DFT (r2SCAN) run on NbP in I41md, +1.6% uniaxial strain along [110], other dimensions held finished: energy relative to the unstrained structure = 5.101 meV per atom, axial stress under uniaxial loading (tensile positive) = 6.559 GPa
DFT (LDA) run on Pb2NaRbF6 in P4/mmm finished: electron effective mass m* = 0.45 m0
BLYP run on In3B5N8 in C2 finished: electron effective mass m* = 0.41 m0
DFT-PBE run on LaAg in Pm-3m finished: volume = 28.1 Å3/atom; vs expt.: volume 26.58 Å³/atom (diffraction)
DFT-PBE run on Hf2LaKO6 in Fm-3m finished: formation enthalpy = -3.22 eV atom⁻¹
DFT-PBE run on Mg4As2O9 in P-3, under an applied pressure of 6 GPa finished: unit-cell edge length a = 5.020 Å, c = 13.44 Å, theoretical density = 4.427 g/cm^3, average nearest-neighbor distance ⟨d_NN⟩ = 1.879 Å, shortest As–neighbor distance in the first coordination shell = 1.770 Å, longest As–X distance (X = first-shell neighbor) = 1.934 Å
DFT-PBE run on zinc-blende GaSb in F-43m finished: bulk modulus K = 45 GPa; vs expt.: bulk modulus 56.5 GPa
DFT-PBE run on titanium orthosilicate in F-43m finished: electron effective mass m* = 3.76 m0
DFT-PBE run on NiPdPtCo in Cmmm, uniaxial strain ε = +1% along [001] finished: unit-cell edge length a = 7.464 Å, lattice parameter b = 10.67 Å, c = 2.710 Å, theoretical density = 12.90 g/cm^3, average nearest-neighbor distance ⟨d_NN⟩ = 2.566 Å, shortest Pd–neighbor distance in the first coordination shell = 2.574 Å
DFT (r2SCAN) run on ZrTi2Ba3O9 in Cmmm, (001) biaxial strain, ε_∥ = -2.4%, ε_⊥ = 0 finished: average nearest-neighbor distance ⟨d_NN⟩ = 2.123 Å, shortest Ti–neighbor distance in the first coordination shell = 1.920 Å, longest Ti–X distance (X = first-shell neighbor) = 2.045 Å
MS2 run on copper(I) bromide in P63mc finished: E − E(Pa-3) = -20.30 meV per atom
MACE-MPA-0 (machine-learned potential) run on NiPtCo2Si4 in Pm, ε_biax = -2% in the (001) plane finished: energy relative to the unstrained structure = 9.224 meV per atom, average in-plane normal stress (+ tensile, − compressive) = -5.954 GPa
GW (G₀W₀@PBE) run on zinc-blende CdS in F-43m, +0.75% biaxial strain in the (110) plane finished: calculated band-gap energy = 1.87 eV; vs expt.: unstrained CdS (sphalerite, F-43m): band gap 2.42 eV (298 K)
PET-OMAD-S (machine-learned potential) run on Cd3PSb in Cmme (remark: without LO-TO splitting) finished: highest-frequency Γ mode without LO–TO splitting = 280 cm^-1
HSE03 run on AgBiV4O12 in P-1 finished: calculated lowest direct bandgap = 2.503 eV
MACE-MPA-0 (machine-learned potential) run on ZrTiSe4 in P-4m2 finished: formation enthalpy = -0.89 eV atom⁻¹
DFT-PBEsol run on cadmium metastannate in C2/m finished: unit-cell edge length a = 13.93 Å, lattice parameter b = 3.290 Å, c = 6.318 Å, theoretical density = 6.637 g/cm^3, average nearest-neighbor distance ⟨d_NN⟩ = 2.050 Å, β (conventional cell) = 105.3 °; vs expt.: CdSnO3 (perovskite type, Pnma): density 7.615 g/cm³ (X-ray cell volume)
HSE06@PBE run on Sn3Ge4Te7 in C2/m, ε_biax = +1.5% in the (010) plane (remark: doubtful: the step to a band edge, which was taken from another method's bands, may not hold here) finished: calculated band-gap energy = 0.28 eV
PET-MAD-S 1.6+D3(BJ) (machine-learned potential) run on MgS in P63mc, -2.25% biaxial strain in the (11-20) plane, other dimensions held finished: energy relative to the unstrained structure = 9.701 meV per atom, average in-plane normal stress (+ tensile, − compressive) = -3.197 GPa
DFT (LDA) run on antiperovskite Na3OCl, ε_biax = +2% in the (001) plane finished: energy relative to the unstrained structure = 3.829 meV per atom, average in-plane normal stress (+ tensile, − compressive) = 1.820 GPa
WC run on beta-nickel diarsenide, ε_biax = -0.8% in the (001) plane finished: volume = 16.2 Å3/atom; vs expt.: unstrained NiAs2 (Pnnm): volume 16.29 Å³/atom (diffraction)
DFT-PBEsol run on 3C-SiC in F-43m, +3% biaxial strain in the (111) plane, other dimensions held (remark: without LO-TO splitting) finished: highest-frequency Γ mode without LO–TO splitting = 764 cm^-1; vs expt.: unstrained SiC (3C (zinc blende), F-43m): highest zone-centre phonon 797.5 cm⁻¹ (292 K, FTIR reflectance)
WC run on wurtzite aluminum arsenide, same cell size and shape as GaAs finished: bulk modulus K = 72 GPa; vs expt.: unstrained AlAs (zincblende, F-43m): bulk modulus 77 GPa
DFT-PBEsol run on TaScLi2 in Pmm2, uniaxial strain ε = +1.5% along [100] finished: avg. Fermi velocity v_F = 3.236 10⁵ m/s, energy relative to the unstrained structure = 0.818 meV per atom, axial stress under uniaxial loading (tensile positive) = 1.129 GPa